First-principles data

Formula & Symmetry & observed & Method & Result \\
\hline
Ni$_6$Ga$_2$N & #123 & - & DFT-r2SCAN & mean Bader basin volume (Ni) 10.9 Å³; mean Bader basin volume (Ga) 12.2 Å³; mean Bader basin volume (N) 7.3 Å³ \\
Rb$_3$Na$_2$OsO$_6$ & #12 & - & DFT-r2SCAN & site moments (Os) 0.42 μB \\
CuSeO$_3$ & #11 & CuSeO3 (monoclinic, P21/c): ordered moment = 0.73 μB (for Cu, 1.5 K, neutron diffraction) & r2SCAN+U+rVV10 & largest spin moment within a sphere 0.67 μB; best other order less best altermagnet -14 meV per magnetic atom \\
Ga$_2$ThCl$_6$ & #14 & - & r2SCAN+rVV10 & mean Bader basin volume (Ga) 25.3 Å³; mean Bader basin volume (Th) 20.3 Å³; mean Bader basin volume (Cl) 31.9 Å³ \\